First-principles data

formula & symmetry & case & functional & remark & result & measured \\
\hline
trigonal In2TiCl6 & P-3m1 & - & r2SCAN+rVV10 & - & formation energy per atom -1.53 eV atom⁻¹ & - \\
monoclinic Mo3S4Se2 & Cm & (001) plane strained biaxially by +3% & GFN1-xTB (tight binding) & doubtful: it relaxed to a cell whose proportions differ from the given one's by over 8% & direction-averaged hole mass mh (harmonic mean) 1.154 m_0; elastic strain energy 7.375 meV per atom; average in-plane stress (tensile positive) 1.973 GPa & - \\
rhombohedral VS2H & R3m & fixed NbS2H cell & r2SCAN+D3(BJ) & - & nearest-neighbor distance averaged over all atoms 2.183 Å; ⟨d⟩ from the V site to its 3 NNs 1.919 Å & - \\
SnNbMoS6 & P3m1 & - & r2SCAN+rVV10 & - & formation energy per atom -0.80 eV atom⁻¹ & - \\
rhombohedral W2HfVN4 & R3m & - & SevenNet-l3i5 (machine-learned potential) & doubtful: it relaxed to a cell whose proportions differ from the given one's by over 8% & mean atomic volume 10.3 A^3/atom & - \\
rhombohedral Ag2CuAl4 & R3m & (0001) plane strained biaxially by -3% & r2SCAN & - & mean atomic volume 15.0 A^3/atom & - \\
Li3AcSb2 & P-3m1 & on the lattice of Li3AcBi2 & HSE06 & - & calculated bandgap energy 0.77 eV & - \\
orthorhombic BaSrCdLaTe4 & Imma & Imma atomic arrangement with 50% mixed pairs & PBEsol & - & formation energy per atom -1.28 eV atom⁻¹ & - \\
CdZnSSe & R3m & - & r2SCAN & - & mean atomic volume 24.0 A^3/atom & - \\
Sc3Au2In & P4/mmm & - & WC & - & D(E) averaged from about 0.2 eV below to about 0.2 eV above EF 0.776 states/eV per atom & - \\
C6H2Cl2O4 & P21/c & - & rVV10 & - & formation energy per atom -0.59 eV atom⁻¹ & - \\
tetragonal ThCr2Ge2 & I4/mmm & at a pressure of 7.5 GPa & CHGNet 0.3.0 (machine-learned potential) & - & mean atomic volume 16.8 A^3/atom & - \\
triclinic Co3RuNi4Si4 & P-1 & (100) plane strained biaxially by +2% & r2SCAN-L & - & calculated bandgap energy 0.00 eV & - \\
rhombohedral Ge4S2SeTe & R3m & R3m atomic arrangement with 10% mixed pairs & r2SCAN & - & theoretical density 4.985 g/cm3; nearest-neighbor distance averaged over all atoms 2.618 Å; unit-cell parameter a 3.911 Å; c-axis length 84.67 Å & - \\
orthorhombic Ga5PAs4 & Imm2 & (001) plane strained biaxially by +1.5% & HSE06@PBE & - & calculated lowest direct bandgap 1.234 eV & unstrained Ga5PAs4 (alloy, F-43m): band gap = 1.62 eV (300 K) \\
monoclinic C4H3N3 & Pc & uniaxial [001] strain of +3% & HSE06+BSE & - & Eb (lowest direct exciton) 2.314 eV; lowest optically allowed excitonic transition energy 3.767 eV; real part of the complex refractive index at 589 nm with excitonic effects 1.856 & - \\